First-principles data

PBEsol run on InGa2Al3P6 in Cm finished: theoretical largest energy gap near the Fermi level = 1.387 eV, theoretical energy gap between occupied and unoccupied states = 1.387 eV
MACE-MPA-0+D3(BJ) (machine-learned potential) run on Janus SnSSe in P3m1, two-dimensional crystal, 1-layer finished: cleavage energy Ecl = 0.4 J/m²
PBEsol run on ordered In0.75Ga0.25P(11-20) in R3m, thickness t = 6.1 Å finished: average nearest-neighbor distance = 2.457 Å, slab thickness between the outermost nuclei = 4.662 Å, minimum distance between any two atoms = 2.317 Å
PBE+D3(BJ) run on alpha-GaGeTe, two-dimensional crystal, 1-layer finished: average nearest-neighbor distance = 2.522 Å, separation of the outermost nuclei along the surface normal = 8.252 Å, lattice constant a = 4.072 Å
AM05 run on TiSn2S6 in C2/m, sheet, 2 layers finished: theoretical energy gap = 0.5 eV
HSE06@PBE run on ordered Cs0.5Rb0.5O(100) in Imm2, thickness t = 6.3 Å finished: theoretical energy gap = 2.1 eV
PBE0 run on Ge11Si in P3m1 finished: theoretical largest energy gap near the Fermi level = 0.883 eV, theoretical energy gap between occupied and unoccupied states = 0.883 eV
BLYP run on CaZrNP(11-20) in R3m, thickness t = 5.3 Å (remark: doubtful: it includes the strain energy of another functional's geometry) finished: surface energy = 0.8 J/m²
PBE run on ScB2N3(100) in C2/m, thickness t = 5.3 Å (remark: doubtful) finished: workfunction = 4.3 eV
r2SCAN run on rhombohedral graphite (C) in R-3m, V_C^0, supercell size: 32 atoms, reference: pure elements (remark: doubtful: it includes the strain energy of another functional's geometry) finished: E_form = 8.3 eV; vs measured: C (graphite, P63/mmc): vacancy formation energy = 7 eV (for C)
PBEsol run on Fe2CoAu(110) in Pmmm, thickness t = 6.4 Å finished: surface energy = 1.9 J/m²
PBEsol run on IrCuAl4(100) in I422, thickness t = 12.1 Å finished: mean density of states in a window of roughly ±0.2 eV centred on EF = 0.395 states/eV per atom
HSEsol run on Ca6SiGeO2 in Imm2 (remark: doubtful: it includes the strain energy of another functional's geometry) finished: mixing enthalpy with respect to Imma Ca3SiO and Imma Ca3GeO = -0.231 meV per atom
PBE run on HfTiNb2O8 in C222 finished: Nb–neighbour distance averaged over the 6 closest atoms = 2.029 Å
PBEsol run on zinc-blende InAs in F-43m, Fe substituting for In, 1 in 16 (remark: doubtful: the moment doesn't fit the electron count, so bands are partly filled on this k-mesh) finished: net spin magnetic moment per cell = 3.963 Bohr magnetons, maximum local spin moment = 2.880 Bohr magnetons
PBEsol run on InGa2AlO6 in R3, V_In^0, 40-site supercell finished: net spin magnetic moment per cell = 3 Bohr magnetons, maximum local spin moment = 0.409 Bohr magnetons
PBE run on TaTi2Ge2Si4 in P2 finished: volume per atom = 15 Å3/atom
PBEsol run on Si2CGe in P63mc, P_C, substituted fraction x = 1/8 finished: mean density of states in a window of roughly ±0.4 eV centred on EF = 0.198 states/eV per atom
PBEsol run on Li3Ti8O16 in P-4m2, V_O^0 (site 4 of 4), 27-site supercell finished: mean outward NN displacement Δr around the defect = 0.066 Å, largest displacement of a host atom = 0.087 Å
PBEsol run on Na5CuSb2 in R-3m finished: ρ = 3.343 g cm⁻³, average nearest-neighbor distance = 2.910 Å, lattice constant a = 5.275 Å, c-axis lattice parameter = 26.10 Å, Na–neighbour distance averaged over the 7 closest atoms = 3.274 Å
LAK run on ScAl2N3 in Immm, V_Al^0, supercell size: 30 atoms, reference: pure elements (remark: doubtful: it includes the strain energy of another functional's geometry) finished: E_form = 7.6 eV
r2SCAN run on OsSb2(100) in Pnnm, thickness t = 8.9 Å finished: surface energy = 2.0 J/m²
LDA run on CrTe, (10-10) surface slab, thickness ≈ 10 Å, S substituted for the outermost Te finished: mean density of states in a window of roughly ±0.2 eV centred on EF = 0.721 states/eV per atom, spin polarization near the Fermi level = 35.80 %, maximum local spin moment = 3.623 Bohr magnetons
PBEsol run on Y2C electride in R-3m, (11-20) surface, 8.9 Å film finished: workfunction = 2.8 eV; vs measured: Y2C (R-3m): work function = 2.9 eV (polycrystal, photoelectron spectroscopy)